monoclinic VTi2ZrN4 [P2/m], +2% biaxial strain in the (010) plane, other dimensions held / PBEsol / average nearest-neighbor distance 2.139 Å / shortest Ti–X distance (X in the first shell) 2.105 Å / d_max from Ti to its first coordination shell 2.174 Å
monoclinic ordered Cd0.875Hg0.125Se [Cm] / Stillinger-Weber (force field) / minimum optical phonon frequency ω_min at the Γ point (imaginary modes negative) 64.86 cm⁻¹
cubic PbHfO3 [Pm-3m] / PBEsol (remark: doubtful: it includes the strain energy of another functional's geometry) / heat of formation -2.52 eV per atom
monoclinic Si8CGe7 [C2], +0.75% biaxial strain in the (001) plane / r2SCAN / hole effective mass (harmonic mean over directions) 0.206 mₑ
pyrite-type HAlO2, +1.6% uniaxial strain along [001] / PBEsol / average electron effective mass 0.36 mₑ
hexagonal InCuSn2 [P-6m2], on the lattice of AuCuSn2 / PBE / computed band gap 0.00 eV
reidite (ZrSiO4) [I41/a] / PBEsol / V/N 9.8 A^3/atom; vs lab value: volume = 10.09 Å³/atom (diffraction)
SnGeO4 [Cmmm], -1.5% biaxial strain in the (010) plane / rigid-ion Morse (force field) (remark: without LO-TO splitting) / highest phonon wavenumber at q = 0 (without LO–TO splitting) 951 cm⁻¹
AuAg2Sn [Fm-3m], on the lattice of LiAg2Sn / PET-MAD-S 1.6 (machine-learned potential) / c11 100.7 GPa / c12 120.1 GPa / c44 46.79 GPa
tetragonal Cr2Tl [I4/mmm], +1.5% biaxial strain in the (001) plane / PBEsol / unit-cell parameter a 3.078 Å / cell length c 9.345 Å / density 11.57 g/cm3 / average nearest-neighbor distance 2.551 Å / shortest Cr–X distance (X in the first shell) 2.407 Å / d_max from Cr to its first coordination shell 2.407 Å
trigonal CO2 [P3121] / PBEsol+D3 / computed band gap 5.97 eV
argutite (GeO2) / LDA / V/N 9.1 A^3/atom; vs lab value: volume = 9.23 Å³/atom (diffraction)
tetragonal La2AlNiO6 [P4/mmm], -0.5% biaxial strain in the (001) plane / RPBE (remark: doubtful) / maximum atom-resolved spin moment 0.004 μB
rhombohedral ordered Ge0.2Si0.8C [R3m] / LDA / average electron effective mass 0.32 mₑ
rhombohedral MgZnSn2O6 [R3] / SevenNet-0 (machine-learned potential) / V/N 11.8 A^3/atom
trigonal Ge2Sb2Te5, +2% uniaxial strain along [11-20] / optB88-vdW / hole effective mass (harmonic mean over directions) 0.084 mₑ / strain energy E_s 2.106 meV per atom / tension-positive uniaxial stress 1.072 GPa